Calculated properties

Formula & Space group & System & Functional & Computed band gap [eV] & measured \\
\hline
ScZrS & P4/nmm, no. 129 & - & HISS & 0.00 & - \\
Lu2ZnTiO6 & R-3, no. 148 & using the La2ZnTiO6 cell parameters & B1WC & 4.65 & - \\
RbKTl2Ag4Te4 & C2/m, no. 12 & - & HISS & 1.42 & - \\
Y3AuZn2 & P-3m1, no. 164 & - & HSE12s & 0.00 & - \\
V3Cu2 & I4/mmm, no. 139 & at 6 GPa & HSE06 & 0.00 & - \\
Ru3Al2Sn & P-3m1, no. 164 & using the Fe3Al2Sn cell parameters & optB88-vdW & 0.00 & - \\
zinc-blende cadmium selenide & - & under uniaxial strain of -1.5% in the [110] direction & LDA & 0.32 & unstrained CdSe (zincblende, F-43m): band gap = 1.7 eV (300 K) \\
K2BiRuO6 & Fm-3m, no. 225 & - & r2SCAN & 0.00 & - \\
ZnHg3Se2Te2 & Cmm2, no. 35 & - & HSE06 & 0.35 & - \\
W2InGaO8 & Imm2, no. 44 & at 1.5 GPa & AM05 & 0.00 & - \\
Ga3Al3B2As8 & R3m, no. 160 & - & PBEsol+D3(BJ) & 0.18 & - \\
MgScIrSi & F-43m, no. 216 & - & PBEsol & 0.81 & - \\
RbNa2P & Pmmn, no. 59 & - & r²SCAN+D3(BJ) & 0.59 & - \\
beryllium oxide & P4_2/mnm, no. 136 & - & GW (G0W0@r²SCAN) & 10.34 & BeO (P63mc): band gap = 10.6 eV \\
Sr2CuZn & R3m, no. 160 & - & r²SCAN+D3(BJ) & 0.00 & - \\
molybdenum phosphide & P-6m2, no. 187 & under uniaxial strain of +2.4% in the [1-100] direction & OFR2 & 0.00 & unstrained MoP (P-6m2): band gap = 0 eV (a metal, no gap) \\